Calculated properties

At the r²SCAN level, monoclinic intermetallic Ba6Pt3Au(20-1) surface (P2_1/m) shows a r2SCAN E_ads(N2, molecular) of -0.29 eV.
According to r²SCAN+rVV10, trigonal scandium zirconium nitride (Sc2Zr3N4) (P-3m1) has a calculated bandgap energy of 0.00 eV.
According to TASK, Ga3AlSb4 (I-42m) has a calculated bandgap energy of 1.10 eV.
According to r²SCAN+rVV10, rhombohedral intermetallic Sr2PdBe (R3m) has an enthalpy of formation of -0.27 eV per atom.
According to r²SCAN+rVV10, monoclinic rubidium copper antimonide (RbCu2Sb2) (C2/m) has a surface energy for the energetically favored orientation and termination of 0.42 J/m² and an electron work function for the energetically most favorable surface orientation and termination of 1.53 eV.
At the r²SCAN level, orthorhombic praseodymium terbium silicide (Pr2Tb3Si4) (Pnma) shows a density of 6.52 g/cc, a formation energy with respect to competing phases of -28 meV atom⁻¹ and a density of states at the Fermi level of 0.67 per eV per atom.
At the r²SCAN level, tetragonal Zn2TeSe(110) surface (I-42d) shows an IP of 5.68 eV.
According to GGA-PBEsol, cubic intermetallic Hf6Ni8Be15 (Fm-3m) has a density of 8.67 g/cc, a formation energy with respect to competing phases of -11 meV atom⁻¹ and a density of states at the Fermi level of 0.59 per eV per atom.
At the r²SCAN level, the (112) face of orthorhombic lutetium silicide (Lu3Si4) (Immm) shows an electron work function of 3.97 eV.
According to r²SCAN+rVV10, rhombohedral niobium chromium carbide (Nb2Cr2C3) (R-3m) (nonmagnetic calculation) has an enthalpy of formation of -0.28 eV per atom.
At the r²SCAN+rVV10 level, triclinic calcium tin fluoride (CaSn2F6) (P-1) shows an atomic volume of 16.0 Å^3/atom. As measured, it has a volume of 16.73 Å³/atom (diffraction).
At the the study of a defect (r²SCAN, against HSE06's band edges) level, a N interstitial (N_i) in monoclinic Be2Si2AsP3 (C2) shows a ΔEf of the defect at midgap under optimal growth conditions for its formation of 3.40 eV and a formation energy of the interstitial with the Fermi level at midgap, referenced to the pure element of 1.20 eV.
At the DD-r²SCANH level, triclinic KNaS2O7 (P-1) shows a calculated bandgap energy of 10.57 eV.
At the r²SCAN+rVV10 level, the (101) face of triclinic potassium osmium oxide (KOs2O6) (P-1) shows a surface energy of 0.86 J/m².
At the r²SCAN+U level, tetragonal NaSr9Fe5Mo5O30 (I-4) shows a G-modulus of 62 GPa and an E-modulus of 161 GPa.
According to HSE, rhombohedral RbCd(NO2)3 (R3) has a calculated minimum direct energy gap of 4.13 eV and a calculated band gap including spin-orbit coupling of 4.12 eV.
According to r²SCAN, the (001) face of tetragonal tin molybdenum oxide (Sn2MoO6) (P4_2/mnm) has a surface energy of 0.51 J/m².
At the r²SCAN level, the (0001) surface of Li3Ni4Al2 (P-3m1) (no spin) shows a surface energy of 0.79 J/m².
According to r²SCAN, an O self-interstitial (O_i) in orthorhombic barium scandium oxide (Ba2Sc2O5) (Pbam) has a relaxation volume of one O interstitial of 7.2 Å3 and a change in total cell magnetisation on addition of one oxygen atom of 2 μB.
According to r²SCAN, LaCu3Si2 (P6/mmm) has a density of 6.68 g/cc, a formation energy with respect to competing phases of 228 meV atom⁻¹, a crystal binding energy relative to isolated atoms of 4.44 eV per atom and a density of states at the Fermi level of 0.26 per eV per atom.
At the r²SCAN level, cubic tantalum aluminum carbide (Ta3Al3C) (Fd-3m) shows a magnetic moment of 0.00 μB/atom.
At the derived from HSE06, and from the study of a defect (r²SCAN, against HSE06's band edges, with one trapped carrier's self-interaction removed) level, a Rb-on-Sr substitution (Rb_Sr) in tetragonal SrTe3O8 (P4_2/m) shows a ΔE between dopant acceptor level EA and nearest band edge of 0.46 eV.
According to r²SCAN, orthorhombic CuGeAsSe(010) surface (Pmn2_1) has a r2SCAN E_ads(H2, molecular) of -0.07 eV.
According to r²SCAN, orthorhombic intermetallic Mn3Ru(001) surface (Cmcm) has an electron work function of 4.47 eV.
According to r²SCAN+rVV10, monoclinic Na2SbBr5(001) surface (C2) has an IP of 6.38 eV.
At the r²SCAN level, rhombohedral yttrium gallium zirconium oxide (Y15GaZr16O56) (R-3m) shows an enthalpy of formation of -3.71 eV per atom.
At the r²SCAN level, trigonal calcium niobium oxide (Ca5Nb4O15) (P-3c1) shows a magnetic moment of 0.00 μB/atom.
According to r²SCAN, tetragonal intermetallic HfV2Al4 (I4/mmm) has a transport spin polarization (negative if minority spins dominate) of 0.00 %, a minimum directional plasma frequency of 1.42 eV, a max. eigenvalue of the ωp tensor of 2.16 eV, a resistivity–mean free path product of 43.7 10⁻¹⁶ Ω m², a ρλ along the best axis of 34.9 10⁻¹⁶ Ω m² and a resistivity times electron mean free path along the axis where the product is largest of 88.4 10⁻¹⁶ Ω m².
According to r²SCAN+U, monoclinic rubidium cobalt oxide (Rb6Co2O7) (P2_1/c) has a density of 4.05 g/cc and a formation energy with respect to competing phases of -21 meV atom⁻¹.
According to GGA-PBEsol, orthorhombic zirconium iridium silicide (Zr2Ir3Si4) (Cmce) has a ⟨γ⟩_Wulff of 2.10 J/m², a fraction of the Wulff shape covered by the predominant {hkl} family of 28 %, a flatness of the crystal's equilibrium form of 1.04, an equilibrium crystal shape (ECS) elongation of 1, a sphericity Ψ of the equilibrium particle shape of 0.96 and an energy of formation of a 5 nm nanocrystal of -0.757 eV per atom.
At the r²SCAN level, CrB-type TaB(111) surface shows a surface energy of 3.30 J/m².
At the G₀W₀@r²SCAN level, rhombohedral CdAlSbTe (R3m) shows a calculated G0W0 band gap of 2.00 eV.